DFT results

| Crystal | Symmetry | System | Functional | Remark | Result | experiment |
|---|---|---|---|---|---|---|
| Ca1 Mg1 O4 | P-1 | P-1 order with 58% unlike pairs | MACE-MPA-0 (machine-learned potential) | - | Hill-averaged shear modulus GH 43.64 GPa; Young's modulus E in the Hill approximation 115.6 GPa; ω_max(Γ) of the simulation cell 812.9 cm⁻¹; energy per atom referenced to the P21/c atomic arrangement 11.87 meV per atom; ν (Hill average) 0.324; aggregate compressional wave velocity VP 7.396 km/s | - |
| B2 Br3 I3 | Pm | at 2 GPa | HSE06+D3 | - | mean atomic volume 31.0 A^3/atom | - |
| Ga4 La3 Pd4 | Immm | on the lattice of La3Pd4Si4 | PBEsol | - | average DOS within approximately ±0.4 eV of the Fermi level 0.773 states/eV per atom | - |
| Co16 Fe1 Mn1 | C2/m | - | r2SCAN | - | formation enthalpy -0.04 eV/atom | - |
| Cr1 Cu1 S3 Sr1 | P2_1/m | spins parallel | LDA | - | calculated energy gap 0.00 eV | - |
| PbSrSc4O8 | P-31m | - | PBEsol | - | calculated direct band gap 3.222 eV | - |
| Al1 O4 Ta1 | P2_1/c | - | r2SCAN | - | mean atomic volume 10.1 A^3/atom | Al1 O4 Ta1 (C2/m): volume = 11.73 Å³/atom (diffraction) |
| Au1 Cs4 H3 | Pmmm | - | HSE06 | - | unit-cell parameter a 4.674 Å; b 6.867 Å; lattice parameter c 9.595 Å; mass per unit volume 3.945 g/cm3; nearest-neighbor distance averaged over all atoms 3.255 Å | - |
| Co1 Ti1 | Pm-3m | -3.6% uniaxial strain along [111] | BEEF-vdW | - | mean atomic volume 13.1 A^3/atom | - |
| Cu2 Ru1 | Cmcm | - | LDA | - | average DOS within approximately ±0.2 eV of the Fermi level 0.955 states/eV per atom | - |
| Ag1 Cd1 | Pm-3m | +1.5% biaxial strain in the (001) plane | r2SCAN | without LO-TO splitting | highest-frequency Γ mode without LO–TO splitting 132 cm⁻¹ | - |
| B2 O6 Sc1 V1 | R-3 | - | HSE06 | - | maximum spin magnetic moment on a single atom 1.588 μ_B | - |
| Cr9 W4 | R-3m | -2.4% biaxial strain in the (0001) plane | r2SCAN | - | lattice strain perpendicular to the (0001) planes 1.962 % | - |
| C3 Hf4 N1 | Cmmm | - | r2SCAN | - | Debye temperature (elastic) 573.0 K | - |
| Cl5 Cs3 Mn1 | I4/mcm | - | mTASK | - | maximum spin magnetic moment on a single atom 4.600 μ_B | - |
| O8 Ti1 Zr3 | I-42m | +0.8% biaxial strain in the (001) plane | PET-MAD-S 1.6 (machine-learned potential) | - | mean atomic volume 11.2 A^3/atom | - |
| Li2HgSiSSe3 | Cm | - | PBEsol | - | mean bond length between the Li site and its 4 nearest neighbours 2.487 Å | - |
| Ag2 Al1 Ca3 | P4/mmm | - | PBEsol | - | bulk modulus B0 42 GPa | - |
| Bi1 Ca2 Cd1 P1 | Cmc2_1 | -1.5% uniaxial strain along [100] | evGW@r2SCAN | - | calculated energy gap 1.10 eV | - |
| Zr8W | I4/mmm | - | BEEF-vdW | - | average DOS within approximately ±0.2 eV of the Fermi level 1.632 states/eV per atom | - |
| Co1 Fe4 Hf1 | F-43m | - | PBEsol+DMFT | - | maximum long-time d-shell magnetic moment in the paramagnetic phase 1.324 μ_B; largest unscreened (instantaneous) d-shell local moment 2.151 μ_B; QP mass enhancement 3.247 | - |
| CaCuO2 | P4/mmm | - | rMS-RPBEl | - | mean atomic volume 12.2 A^3/atom | - |
| C1 Ru6 Sc2 | Fm-3m | - | r2SCAN | - | mean atomic volume 14.0 A^3/atom | - |
| CO2-III | Cmce | +2.4% uniaxial strain along [100] | HSE06+D3 | - | calculated energy gap 8.34 eV | - |